Crystal; Space group; Case; Theory; Calculated smallest direct gap [eV]; lab value
ditantalum pentoxide; Cmmm, #65; (010) surface plane, 19.5 Å film; r²SCAN; 2.381; bulk Ta2O5 (Amm2): band gap 4.0 eV (powder, diffuse reflectance)
bismuth disulfide; C2/m, #12; (001) surface plane, 13.2 Å film; GGA-PBEsol; 1.279; -
Ge5Si; Imm2, #44; -; HSE06@PBE; 1.134; -
alpha-germanium(II) telluride; -; (11-20) surface plane, 8.4 Å film; HSE06@PBE; 1.262; -